Compound, Symmetry, Theory, Formation energy [eV/atom], experimental value
hexagonal Ce3Al, -, vdW-DF3-opt2, -0.1, formation enthalpy -22 kcal/mol (298 K)
Fe2As (iron arsenide), P4/nmm, HSE06+D3, -0.1, -
In4Te3 (indium telluride), Pnnm, optB88-vdW, -0.3, "formation enthalpy -235.5 kJ/mol (powder, 298.15 K, bomb calorimetry of the reaction with Te to InTe)"
BaB6 (barium boride), Pm-3m, AM05, -0.4, formation enthalpy -79.6 kcal/mol (298 K)
paraelectric SbSI, Pnma, DFT (r2SCAN), -0.4, SbSI (phase not stated): formation enthalpy -25.4 kcal/mol (vapour pressure measurement)
Li2CdGeS4, Pmn21, DFT (r2SCAN), -1.0, -
BaGa2Ge2O8, P21/c, r2SCAN+D4, -2.2, -
B33 HfPt, Cmcm, "r2SCAN+rVV10, corrected for spin-orbit coupling", -1.2, formation enthalpy -226 kJ/mol (experimental value quoted from Gachon et al.)